First-principles data

Calculations on vanadium substituting for Ti (site 2 of 2) in BaSrTi₂O₆ [Pm, #6] (x_V = 25%) with HSE06 yield a calculated largest gap near EF of 2.082 eV and a calculated electronic gap between occupied and empty levels of 0.000 eV. When Ba0.5Sr0.5TiO3 (alloy, Pm-3m) is measured, the optical gap is 3.2 eV (film, spin-coated at 8000 rpm on Si(100), annealed 850 C, reflectance Tauc plot).
With PBEsol, we obtain for a neutral O vacancy (site 3 of 7) in Mg2Zn5O7 [R3m] (42-atom cell) a calculated largest gap near EF of 1.260 eV and a calculated electronic gap between occupied and empty levels of 1.260 eV.
Calculations on Si substituting for Ga (site 1 of 2) in AlGaAs₂ [Cm, #8] (x_Si = 25%) with PBE yield a calculated largest gap near EF of 0.588 eV and a calculated electronic gap between occupied and empty levels of 0.000 eV.
Calculations on LiZnNbO4 [P4122] with PBE0@PBE yield a calculated largest gap near EF of 5.669 eV and a calculated electronic gap between occupied and empty levels of 5.669 eV.
With HSE06@PBE, we obtain for a neutral Si-on-Ge antisite in Ge3Si3N8 [P-6] (28-atom cell) a calculated largest gap near EF of 4.850 eV and a calculated electronic gap between occupied and empty levels of 4.850 eV.
With HSE06, we obtain for a neutral In vacancy (site 2 of 2) in Sc3In2AlN6 [P3m1] (36-atom cell) (remark: doubtful) a calculated largest gap near EF of 0.885 eV.
With PBE, we obtain for Sc₂YAlO₆ [Cm, #8] a calculated largest gap near EF of 3.800 eV and a calculated electronic gap between occupied and empty levels of 3.800 eV.
With HSE06@PBE, we obtain for Br substituting for I in LiI [Fm3̄m, #225] (sublattice concentration 1/16) a calculated largest gap near EF of 5.105 eV and a calculated electronic gap between occupied and empty levels of 5.105 eV. Measurements on undoped LiI (rock salt, Fm-3m) find a band gap of 6.1 eV (mostly low-temperature values).
With HSE06@PBE, we obtain for a neutral S vacancy defect (site 4 of 8) in CdHgZn₆S₈ [P3m1, #156] (supercell of 48 atoms) a calculated largest gap near EF of 1.818 eV and a calculated electronic gap between occupied and empty levels of 1.818 eV.
With r2SCAN, we obtain for As substituting for Si (site 1 of 4) in GeSi4 [R-3m] (4.17% As) a calculated largest gap near EF of 0.753 eV and a calculated electronic gap between occupied and empty levels of 0.000 eV. When Si0.8Ge0.2 (alloy, amorphous) is measured, the optical gap is 1.62 eV (film, hydrogenated (a-Si1-xGex:H), glow discharge).
Calculations on a neutral O vacancy defect (site 2 of 4) in K₆Si₂O₇ [P2₁/c, #14] (supercell of 30 atoms) with PBE yield a calculated largest gap near EF of 2.150 eV and a calculated electronic gap between occupied and empty levels of 2.150 eV.
Calculations on Mg substituting for Lu in LaY2LuO6 [P3m1] (1 in 4) with B3LYP yield a calculated largest gap near EF of 4.924 eV, a calculated electronic gap between occupied and empty levels of 0.739 eV, a total spin moment per cell of 1 μ_B and a highest spin magnetic moment among all atomic sites of 0.178 μ_B.
With HSE06, we obtain for GeSiN₂O [Cm, #8] a calculated largest gap near EF of 5.073 eV and a calculated electronic gap between occupied and empty levels of 5.073 eV.
With PBEsol, we obtain for F on a lattice site in a sheet of C (sublattice concentration 1/32) a calculated largest gap near EF of 0.266 eV and a calculated electronic gap between occupied and empty levels of 0.000 eV.
With AM05, we obtain for Li16Nb2N8O [R-3] a calculated largest gap near EF of 3.405 eV and a calculated electronic gap between occupied and empty levels of 3.405 eV.
Calculations on the neutral Li interstitial in Cd₅S₂SeTe₂ [Cm, #8] (supercell of 30 atoms) with r2SCAN (remark: doubtful: the moment doesn't fit the electron count, so bands are partly filled on this k-mesh) yield a calculated largest gap near EF of 0.366 eV and a calculated electronic gap between occupied and empty levels of 0.000 eV.
With PBE, we obtain for neutral antisite Cd on the Sn sublattice (site 1 of 2) in Cu₂Cd₃Sn₃O₈ [C2, #5] (supercell of 32 atoms) a calculated largest gap near EF of 0.543 eV and a calculated electronic gap between occupied and empty levels of 0.543 eV.
With r2SCAN, we obtain for F substituting for O (next to 1 Fe and 2 Sb) in FeSbO₄ [Cmmm, #65] (sublattice concentration 1/16) a calculated largest gap near EF of 1.142 eV and a calculated electronic gap between occupied and empty levels of 0.000 eV.
With HSE06, we obtain for a neutral Ga vacancy defect (site 3 of 4) in InGa₄AlP₆ [P1, #1] (supercell of 24 atoms) (remark: doubtful: the moment doesn't fit the electron count, so bands are partly filled on this k-mesh) a calculated largest gap near EF of 1.064 eV, a calculated electronic gap between occupied and empty levels of 0.000 eV, a total spin moment per cell of 1.999 μ_B and a highest spin magnetic moment among all atomic sites of 0.246 μ_B.
With LDA, we obtain for S substituting for N (site 1 of 2) in BN [P6̄m2, #187] (sublattice concentration 1/18) (remark: doubtful: the cell's symmetry or starting geometry may have kept it from a lower structure) a calculated largest gap near EF of 3.557 eV and a calculated electronic gap between occupied and empty levels of 0.000 eV. Experiment gives undoped BN (P-6m2) an optical gap of 6.04 eV (deep-UV cryogenic micro-photoluminescence of the exciton).
Calculations on Zr substituting for vanadium in K₂MnV₂O₇ [P4̄2₁m, #113] (sublattice concentration 1/4) with LAK (remark: doubtful) yield a calculated largest gap near EF of 0.551 eV.
With PBE0+D4, we obtain for Be₂Cd₂HgTe₅ [Cm, #8] a calculated largest gap near EF of 2.125 eV and a calculated electronic gap between occupied and empty levels of 2.125 eV.
Calculations on a neutral Sn vacancy defect in cubic perovskite PbSnO₃ (supercell of 40 atoms) with PBEsol yield a calculated largest gap near EF of 2.435 eV and a calculated electronic gap between occupied and empty levels of 0.000 eV. In the lab, undoped PbSnO3 (Fd-3m) shows a band gap of 2.8 eV (powder, UV-vis diffuse reflectance).
Calculations on In₃GaSe₄ [P3m1, #156] with PBE+D3(BJ) yield a calculated largest gap near EF of 0.379 eV and a calculated electronic gap between occupied and empty levels of 0.379 eV.